Compound, Symmetry, System, measured, Theory, Remark, Result
rutile GeO2, P42/mnm, -, "band gap 4.6 eV (rutile, single crystal, spectroscopic ellipsometry)", HSE06@PBE, -, calculated widest gap near the Fermi level 2.933 eV; calculated gap between filled and empty levels 2.933 eV
orthorhombic Co4Cu, Immm, "(001) facet, 12.2 Å film", -, DFT (PBE), doubtful: it includes the strain energy of another functional's geometry, surface energy 2.8 J/m²
trigonal Co2NiSi6, P-3m1, "(10-10) facet, 9.9 Å film", -, DFT (PBE), -, work function 4.9 eV
K2PtCl6-type Rb2WCl6, -, "neutral tungsten vacancy defect (VW), 36-atom cell, from the pure elements", -, SevenNet-0 (machine-learned potential), -, formation energy 4.1 eV
hexagonal WMoS2Se2, P-6m2, under -1.5% of biaxial strain in the (0001) plane (on the ordered crystal's own axes), "WMoS2Se2 (alloy, P63/mmc): optical gap 1.74 eV (nanostructure, UV-Vis absorbance)", GFN1-xTB (tight binding), -, calculated widest gap near the Fermi level 1.250 eV; calculated gap between filled and empty levels 1.250 eV
monoclinic Pt4SSe7, Pm, "two-dimensional crystal, 1 layer", -, DFT-LDA, doubtful, ionization energy 6.0 eV
MoSe2 (molybdenum(IV) selenide), -, "two-dimensional crystal, under -1% of biaxial strain in its plane", -, DFT (PBEsol), -, ionization energy 5.3 eV
orthorhombic Mg6SiSnGe, Imm2, "(100) facet, 9.2 Å film", -, PET-MAD-S 1.6 (machine-learned potential), -, surface energy 0.8 J/m²